Computed values

TiIr2RhAl4 (space group R-3m), (11-20) surface, 6.4 Å film / PBEsol (remark: not the ground state) / total magnetic moment per atom: 0.0 μ_B/atom
NbMo4(010) (space group Fmmm), 9.0 Å thin film / r2SCAN+SOC / density of states within about 0.2 eV of the Fermi energy: 0.832 states/eV per atom
Rb2TiCl4Br2 (space group I4/mmm), (101) surface, 11.7 Å film / HISS / calculated smallest valence-to-conduction band gap at the same k-point: 3.778 eV
GeI2 (space group P63mc) / rVV10 / calculated VBM–CBM gap: 1.8 eV; vs experimental value: GeI2 (P-3m1): band gap = 2.59 eV (optical measurement)
Ni5Si2 (space group Cccm) / PET-OMat-S (machine-learned potential) / mean atomic volume: 11 Å3/atom
AlB2-type MgB2 (space group P6/mmm), Lu at the Mg position, 1 in every 24 substituted / optB86b-vdW (remark: doubtful: it includes the strain energy of another functional's geometry) / substitutional energy: -1.5 eV
Ti3Ir (space group Immm), neutral Ir vacancy defect, 36 atoms per supercell / PBEsol / density of states within about 0.4 eV of the Fermi energy: 1.064 states/eV per atom
HfNiSi2 (space group P4/nmm), Au at the Ni position, 1 in every 8 substituted / vdW-DF-C09 / density of states within about 0.4 eV of the Fermi energy: 0.591 states/eV per atom
AcFBrI, neutral Ac vacancy defect in a sheet, 36-atom cell, chemical potentials of the pure elements / HSE06 / E_form: 10.7 eV
InGaNAs (space group Pmm2), neutral N vacancy defect, 32 atoms per supercell / LDA / density of states within about 0.4 eV of the Fermi energy: 0.198 states/eV per atom
ZrIrRhIn (space group I-4m2), neutral Rh antisite on the Zr site, 32-atom cell, chemical potentials of the pure elements / r2SCAN+D3(BJ)-ATM+SOC (remark: doubtful: it includes the strain energy of another functional's geometry) / E_form: 2.8 eV
BaMg2S3(010) (space group Immm), 10.3 Å thin film / r²SCAN / electron affinity: 2.6 eV
NaLiZnTe2 (space group P3m1), (11-20) surface, 6.6 Å film / r²SCAN / electron affinity: 2.9 eV
B2 IrAl, Ga at the Ir position, 1 in every 16 substituted / HSE12 / density of states within about 0.4 eV of the Fermi energy: 0.172 states/eV per atom
La12AgAl3 (space group P4/mmm), Cd substituting for Al (site 2 of 2), 1 in 6 / r2SCAN+SOC / density of states within about 0.4 eV of the Fermi energy: 1.212 states/eV per atom
In3Au3PdSn2 (space group P3m1), neutral In vacancy defect (4-fold site), 36 atoms per supercell / r²SCAN (remark: doubtful: a reported test of magnetic order or of stability may not show what is said of it) / maximum atomic displacement in the host lattice: 1.126 Å
La8RuIrPt2 (space group P2/m), neutral Ru antisite on the Pt site, 24 atoms per supercell / r²SCAN / density of states within about 0.4 eV of the Fermi energy: 0.892 states/eV per atom
MnCr2TeO8 (space group Cmmm) / HSE06 (remark: not the ground state) / density of states within about 0.4 eV of the Fermi energy: 0.016 states/eV per atom / largest local magnetic moment (spin contribution): 2.838 Bohr magnetons
RuIr2NiAl4 (space group P4mm), neutral Ir vacancy defect (8-fold site), 32 atoms per supercell / HSE06 / density of states within about 0.4 eV of the Fermi energy: 0.186 states/eV per atom
La2TiIr3Si4 (space group P-4m2), neutral Si vacancy (site 3 of 3), 30-atom cell / r²SCAN / average nearest-neighbor outward relaxation at the defect site: -0.105 Å / maximum atomic displacement in the host lattice: 0.505 Å
Mg9In2Al (space group P4/mmm), Ca at the Mg position (site 1 of 4), 1 in every 36 substituted / LDA / density of states within about 0.4 eV of the Fermi energy: 0.410 states/eV per atom
CaBiSbO6 (space group P312) / mTASK / calculated VBM–CBM gap: 3.2 eV
Si2CGe(100) (space group C2), 17.2 Å thin film / LDA (remark: doubtful: it includes the strain energy of another functional's geometry) / E_surf: 1.2 J m-2
LaPdAg2In4 (space group R-3m) / r²SCAN / density of states within about 0.2 eV of the Fermi energy: 0.415 states/eV per atom